We ran GGA-PBEsol on a two-dimensional crystal of GeSe (germanium monoselenide) (+4.8% uniaxial strain along a shortest lattice vector, other dimensions held) and found that its strain energy E_s is 14.85 meV per atom and its in-plane uniaxial stress (+ tensile, − compressive) is 2.483 N/m.
We ran Stillinger-Weber (force field) on CdTe (cadmium telluride) (-3% biaxial strain in the (001) plane) and found that its cell volume per atom is 33.0 A^3/atom. As measured, unstrained CdTe (F-43m) has a volume of 34.01 Å³/atom (diffraction).
We ran PBE+D3(BJ)+SOC on CuAu [Pm-3m] (on the lattice of CuZn) and found that its average DOS within approximately ±0.2 eV of the Fermi level is 0.267 states/eV per atom and its Fermi velocity averaged over the Fermi surface is 12.57 10⁵ m/s.
We ran r²SCAN on a two-dimensional crystal of WSSe (+2% uniaxial strain along a shortest lattice vector) and found that its strain energy E_s is 4.763 meV per atom and its in-plane uniaxial stress (+ tensile, − compressive) is 2.499 N/m.
We ran PBE+D3(BJ) on CuBiSbCl [P3m1] and found that its calculated minimum direct energy gap is 0.678 eV.
We ran PET-MAD-S 1.6+D3(BJ) (machine-learned potential) on TiSnSe4 [P3m1] (+1.5% uniaxial strain along [0001]) (remark: without LO-TO splitting) and found that its highest optical phonon frequency at Γ is 298 1/cm.
When LiAuSb [P4/nmm] (-3% biaxial strain in the (100) plane) is calculated with r²SCAN, the cell volume per atom is 21.5 A^3/atom.
When Li2NbBiS6 [R-3] is calculated with MACE-MPA-0 (machine-learned potential) (remark: doubtful: it relaxed to a cell whose proportions differ from the given one's by over 8%), the cell volume per atom is 21.0 A^3/atom.
We ran GGA-PBE on Al7PAs6 [R3m] and found that its cell volume per atom is 23.1 A^3/atom.
We ran GGA-PBE on Ba2BiSbO6 [Fm-3m, #225] (-1% uniaxial strain along [111]) and found that its cell parameter a is 8.664 Å, its density ρ is 7.164 g/cc, its mean nearest-neighbor separation is 2.251 Å, its shortest Sb nearest-neighbour distance is 2.019 Å, its maximum first-shell Sb–neighbour separation r_max is 2.019 Å and its average transverse strain is 0.328 %. As measured, unstrained Ba2BiSbO6 (Fm-3m) has a = 8.579 Å (diffraction).
We ran SCAN on Pb4C3Ge [Pmm2] and found that its average DOS within approximately ±0.2 eV of the Fermi level is 0.425 states/eV per atom.
We ran PBE+D3(BJ) on Ga2PSb [P-4m2] and found that its lowest zone-centre optic mode frequency (negative when imaginary) is 65.61 1/cm.
When CsO [Immm] is calculated with HSE06@PBE, the calculated minimum direct energy gap is 3.292 eV.
We ran rigid-ion Morse (force field) on Sc2O3 (scandia) [R3m, #160] (+2.4% uniaxial strain along [11-20]) and found that its strain energy E_s is 2.269 meV per atom and its uniaxial stress σ (positive in tension) is 2.434 GPa.
When Sr2CuO3 [Immm] is calculated with SevenNet-0 (machine-learned potential), the cell volume per atom is 14.9 A^3/atom. Experiment gives it a volume of 14.54 Å³/atom (diffraction).
We ran GGA-PBEsol on MnFeCo2Ni4 [Pmm2] (+1% uniaxial strain along [001], other dimensions held) and found that its average DOS within approximately ±0.2 eV of the Fermi level is 1.077 states/eV per atom, its near-E_F spin polarization is -7.98 %, its largest single-site spin moment (m_max) is 2.773 μB, its strain energy E_s is 0.893 meV per atom and its uniaxial stress σ (positive in tension) is 2.748 GPa.
When a sheet of SnBiSbTe4 is calculated with GLLB-SC, the conduction-band effective mass is 0.13 m0.
We ran PET-OMat-S (machine-learned potential) on Ti2AgCu [P4mm] (+1.12% shear strain between [001] and [100]) and found that its strain energy E_s is 0.508 meV per atom and its shear stress is 0.921 GPa.
We ran GGA-PBE on ZnSnAs2 [P-4m2] and found that its E_f is -0.19 eV per atom. Experimentally, ZnSnAs2 (I-42d) has a formation enthalpy of -58.6 kJ/mol.
When Co4C2AsCl [P-6m2, #187] (at 8 GPa) is calculated with GGA-PBEsol, the average DOS within approximately ±0.2 eV of the Fermi level is 0.443 states/eV per atom.
We ran r²SCAN on CoNiGeSi [Pmc2_1, #26] (-4.5% uniaxial strain along [100]) and found that its average DOS within approximately ±0.2 eV of the Fermi level is 0.341 states/eV per atom.
We ran rigid-ion Morse (force field) on Ba2ZrTiO6 [Amm2, #38] (+1% biaxial strain in the (100) plane) (remark: doubtful) and found that its lowest zone-centre optic mode frequency (negative when imaginary) is 102.1 1/cm.
When AsGa2AlN4 [Pm, #6] is calculated with DFT-LDA, the conduction-band effective mass is 0.43 m0.
We ran rev-vdW-DF2 on VMoS3Se [P3m1, #156] (remark: doubtful: it includes the strain energy of another functional's geometry) and found that its E_f is -0.95 eV per atom.
We ran GGA-PBEsol on a two-dimensional crystal of AuGaSeTe and found that its average DOS within approximately ±0.2 eV of the Fermi level is 0.645 states/eV per atom and its average in-plane Young's modulus of the sheet is 13.48 N/m.
We ran GGA-PBEsol on CsRbAg4I6 [Amm2, #38] and found that its maximum first-shell I–neighbour separation r_max is 2.920 Å.
We ran Stillinger-Weber (force field) on Hg2SSe [P3m1, #156] (-1.2% biaxial strain in the (0001) plane) and found that its cell volume per atom is 26.2 A^3/atom.
When B2 NiAl [Pm-3m] (on the lattice of RuAl) is calculated with GGA-PBE, the total magnetic moment per atom is 0.00 μB per atom.
When IrCoAl2 [P4/mmm, #123] (+1.6% uniaxial strain along [100]) is calculated with GGA-PBEsol, the lattice parameter c is 5.766 Å, the density ρ is 10.18 g/cc, the mean nearest-neighbor separation is 2.505 Å, the shortest Al nearest-neighbour distance is 2.480 Å, the maximum first-shell Al–neighbour separation r_max is 3.059 Å and the average transverse strain is -0.451 %.
We ran GGA-PBEsol on a two-dimensional crystal of MgI2 (magnesium iodide) (+1.6% uniaxial strain in its plane, at right angles to a shortest lattice vector, other dimensions held) and found that its strain energy E_s is 1.125 meV per atom and its in-plane uniaxial stress (+ tensile, − compressive) is 0.472 N/m.
When KLaNBr [R3m, #160] (+0.8% biaxial strain in the (11-20) plane) is calculated with GGA-PBEsol, the static dielectric constant ε_0 is 13.4.
We ran r²SCAN on CsLuC2O6 [C2/c, #15] (+2% uniaxial strain along [100]) and found that its maximum first-shell O–neighbour separation r_max is 1.290 Å and its average transverse strain is -0.595 %.